Computed values

CuPt-ordered In0.5Ga0.5As (space group R3m) (biaxially strained by +0.5% in the (0001) plane) was studied in GGA-PBE, where its volume equals 26.9 Å³/atom.
MgTe (space group Fm-3m) was studied in r2SCAN meta-GGA, where its volume equals 26.3 Å³/atom. When MgTe (P63mc) is measured, the volume is 32.42 Å³/atom (diffraction).
LuInGa2O6 (space group R3) (biaxially strained by -1.6% in the (0001) plane) was studied in GGA-PBEsol, where its volume equals 11.1 Å³/atom.
Within GGA-PBE, LaLuF6 (space group P2/m) (uniaxial strain ε = +1.6% along [010]) is found to have a volume of 16.1 Å³/atom.
Co2NiSn6 (space group P-3m1) was studied in DFT-LDA, where its volume equals 18.7 Å³/atom.
ordered CdS0.6Se0.4 (space group I-4m2) was studied in r2SCAN meta-GGA, where its volume equals 26.7 Å³/atom.
Pb2ZrSnO6 (space group Amm2) (biaxially strained by -1% in the (001) plane) was studied in MACE-MPA-0 (machine-learned potential), where its volume equals 14.6 Å³/atom.
TlGeI3 (space group R3m) was studied in PET-OMat-S (machine-learned potential), where its volume equals 46.4 Å³/atom.